Calculated properties

Hg2SeTe (P-4m2); PBE+D3; volume 32 Å3/atom
AlGaMgSe<sub>4</sub> (R3m, no. 160); GGA-PBE; volume 25 Å3/atom
ordered Sn<sub>1.5</sub>Ge<sub>0.5</sub>C (P6<sub>3</sub>mc, no. 186), -2.25% (0001) biaxial strain; PET-OMat-S (machine-learned potential); volume 20 Å3/atom
IrMoO5 (Amm2), +0.8% biaxial strain in the (001) plane; PET-OMat-S (machine-learned potential); strain energy per atom 2.528 meV atom⁻¹; average in-plane stress (tensile positive) 3.763 GPa
ordered In<sub>0.75</sub>Ga<sub>0.25</sub>Te<sub>0.5</sub>Se<sub>0.5</sub> (P3m1, no. 156), +1% (0001) biaxial strain; PET-OMAD-S+D3(BJ) (machine-learned potential); strain energy per atom 1.406 meV atom⁻¹; average in-plane stress (tensile positive) 0.748 GPa
B<sub>2</sub>NP (Cmm2, no. 35); r2SCAN+D3(BJ); harmonic mean of the directional hole effective masses 0.499 m₀
Si2GeO6 (C222), +3% biaxial strain in the (001) plane; HSE06@PBE; calculated E<sub>g</sub>^dir 6.372 eV
AgF2, sheet; r²SCAN; WF 7.2 eV
LiSbTe<sub>2</sub> (C2/m, no. 12); GGA-PBEsol; a 7.385 Å; b 4.263 Å; unit-cell edge length c 6.973 Å; theoretical density 5.808 g/cm³; average nearest-neighbor distance 2.992 Å
ordered Cd<sub>0.8</sub>Hg<sub>0.2</sub>Te (P3m1, no. 156); Stillinger-Weber (force field); single-crystal elastic constant C44 16.92 GPa; Poisson's ratio (Voigt–Reuss–Hill average) 0.308; longitudinal acoustic velocity (polycrystalline average) 3.272 km s⁻¹; polycrystalline shear wave velocity 1.723 km s⁻¹; θ<sub>D</sub> from elastic constants 177.2 K
ordered YTa<sub>0.5</sub>Nb<sub>0.5</sub>O<sub>4</sub> (P-4m2, no. 115), -0.5% (100) biaxial strain; PET-MAD-S 1.6 (machine-learned potential); volume 15 Å3/atom
manganous iodide (C2/m, no. 12), +1.6% axial strain in the [010] direction; HSE; total magnetic moment per atom 0.0 Bohr magnetons per atom
MgFBr (P63/mmc); GGA-PBEsol; harmonic mean of the directional hole effective masses 1.558 m₀
PtNiSi<sub>2</sub> (Pmn2<sub>1</sub>, no. 31), +0.75% axial strain in the [010] direction; GGA-PBEsol; density of states within about 0.2 eV of the Fermi energy 0.273 states/eV per atom; strain energy per atom 0.498 meV atom⁻¹; stress along the uniaxial loading direction (positive for tension) 1.525 GPa
yttrium monoaluminate (R3m, no. 160); SevenNet-0+D3(BJ) (machine-learned potential); frequency of the lowest Γ-point optical mode (negative values denote imaginary frequencies) -80.77 1/cm
PbHfO3 (Amm2); MACE-MPA-0 (machine-learned potential); volume 15 Å3/atom; vs observed: PbHfO3 (Pbam): volume 13.97 Å³/atom (diffraction)
TaMoC<sub>2</sub> (P4/mmm, no. 123), +2% axial strain in the [110] direction; GGA-PBE; average Poisson strain -0.332 %
Fe<sub>4</sub>Co (Fmmm, no. 69); GGA-PBE; total magnetic moment per atom 2.3 Bohr magnetons per atom
GaAlBN<sub>3</sub> (P3m1, no. 156), under 6 GPa; r²SCAN; a 2.941 Å; unit-cell edge length c 7.242 Å; theoretical density 4.577 g/cm³; average nearest-neighbor distance 1.720 Å; shortest B nearest-neighbour distance 1.505 Å; longest B bond length in the first coordination shell 1.505 Å
Y2V2O7 (Fd-3m); PBE+U; volume 12 Å3/atom
WMo2Si6 (C222), +0.8% uniaxial strain along [010]; PET-OMAD-S+D3(BJ) (machine-learned potential); volume 13 Å3/atom
NbZrV<sub>2</sub>Si<sub>4</sub> (Pmm2, no. 25), under 12 GPa; GGA-PBEsol; density of states within about 0.2 eV of the Fermi energy 0.669 states/eV per atom
Sr<sub>2</sub>PbTiO<sub>6</sub> (P4mm, no. 99); PET-MAD-S 1.6 (machine-learned potential); volume 14 Å3/atom
ordered Hf<sub>0.8</sub>Zr<sub>0.2</sub>N (R-3m, no. 166); revTPSS; density of states within about 0.2 eV of the Fermi energy 0.312 states/eV per atom